tetragonal BiOCl (P4/nmm): calculated and measured properties

Direct gap: calculated: LDA 2.83 eV; CAM-B3LYP, on the r2SCAN+rVV10 structure 6.97 eV; QSGW with the vertex, on the r2SCAN+rVV10 structure 4.82 eV; rev-vdW-DF2 2.91 eV; HLE17, on the r2SCAN+rVV10 structure 3.78 eV; PBE 3.07 eV; PBE0 4.96 eV; r2SCAN+D3 3.46 eV; r2SCAN 3.43 eV; GW (G₀W₀@PBE) 3.76 eV; optB86b-vdW 2.94 eV; HSE06 4.11 eV; GW (G₀W₀@PBEsol) 3.81 eV; PBEsol 2.90 eV | measured: 3.5 eV (smallest direct gap, 298 K, optical absorption)
Lattice thermal conductivity at 300 K: calculated: r2SCAN+rVV10 4 W/(m K); Boltzmann equation in PET-MAD, on a structure that the potential relaxed and DFT didn't, by the Boltzmann equation in a learned potential 2.85 W/(m K); Boltzmann equation in r2SCAN+rVV10 3.99 W/(m K) | measured: 1.2 W/(m K) (thermal conductivity, polycrystal, in the basal plane, 295 K)
Lattice constant c: calculated: PBE0 7.909 Å; BEEF-vdW 8.073 Å; LDA 7.169 Å; PBEsol 7.352 Å; vdW-DF-cx 7.317 Å; HSE06 7.933 Å; HSE06+D3 7.255 Å; PBE+D3 7.348 Å; revPBE+D3 7.263 Å; r2SCAN+D4 7.43 Å; PBE 8.156 Å; revTPSS 7.454 Å; r2SCAN 7.581 Å; rVV10 7.402 Å | measured: 7.37 Å (bismoclite); 7.376 Å (tetragonal, powder, XRD)
Density: calculated: PBE+D3(BJ) 7.73 g/cm³; HSE06+D3 8.02 g/cm³; r2SCAN+D4 7.7 g/cm³; r2SCAN+D3 7.75 g/cm³; rev-vdW-DF2 7.64 g/cm³; r2SCAN+D3(BJ) 7.754 g/cm³; r2SCAN+rVV10 7.76 g/cm³; optB86b-vdW 7.68 g/cm³; r2SCAN 7.53 g/cm³; PBEsol 7.815 g/cm³ | measured: 7.72 g/cm³ (tetragonal, 298 K); 7.752 g/cm³ (bismoclite, from X-ray cell)
Formation energy: calculated: SCAN -1.291 eV/atom; HSEsol -1.3 eV/atom; r2SCAN+D3 -1.479 eV/atom; PBEsol -1.342 eV/atom; HSE06 -1.23 eV/atom; PBE -1.262 eV/atom; SevenNet-0+D3(BJ) (machine-learned potential) -1.454 eV/atom; r2SCANh -1.385 eV/atom; LDA -1.541 eV/atom; rev-vdW-DF2 -1.43 eV/atom; r2SCAN -1.415 eV/atom; MS2 -1.307 eV/atom; PBE0 -1.247 eV/atom; rVV10 -1.472 eV/atom | measured: -366.9 kJ/mol, or -1.268 eV/atom (formation enthalpy, 298.15 K)
Debye temperature: calculated: r2SCAN+rVV10 263 K | measured: 205 K (single crystal, calorimetric, relaxation calorimetry)
Band gap: calculated: GW (G₀W₀@PBEsol) 3.59 eV; r2SCAN0 4.54 eV; HSE06@PBE 3.63 eV; GW (G₀W₀@HSE06) 4.27 eV; revPBE+D3 2.74 eV; G₀W₀@PBE, on the r2SCAN+rVV10 structure 3.79 eV; GW (G₀W₀@PBE) 3.56 eV; vdW-DF3-opt2 2.60 eV; RS-DDH 3.76 eV; r2SCANh 3.60 eV; HSE06 3.58 eV; LAK 3.22 eV; PBE 2.63 eV; LDA 2.49 eV | measured: 3.2 eV (indirect); 3.22 eV; 3.36 eV (tetragonal matlockite, powder, UV-vis diffuse reflectance)
Lattice constant a: calculated: optB88-vdW 3.926 Å; r2SCAN+D3(BJ) 3.891 Å; vdW-DF-cx 3.894 Å; r2SCANh 3.882 Å; revTPSS 3.903 Å; PBE+D3 3.906 Å; r2SCAN 3.894 Å; LDA 3.851 Å; HSEsol 3.848 Å; HSE06 3.869 Å; r2SCAN+rVV10 3.887 Å; PBEsol 3.88 Å; PBE0 3.87 Å; PBE 3.909 Å | measured: 3.891 Å (tetragonal); 3.887 Å (bismoclite); 3.892 Å (tetragonal, powder, XRD)
Volume: calculated: HSE06 19.81 Å³/atom; LDA 17.68 Å³/atom; PET-OMat-S (machine-learned potential) 20.07 Å³/atom; optB88-vdW 19.08 Å³/atom; revTPSS 18.93 Å³/atom; SCAN 18.95 Å³/atom; PBEsol 18.45 Å³/atom; vdW-DF2 20.78 Å³/atom; PBE0 19.74 Å³/atom; r2SCAN 19.16 Å³/atom; SevenNet-0+D3(BJ) (machine-learned potential) 18.56 Å³/atom; rVV10 19.32 Å³/atom; MACE-MPA-0+D3(BJ) (machine-learned potential) 18.58 Å³/atom; PBE 20.79 Å³/atom | measured: 18.49 Å³/atom (293 K, diffraction)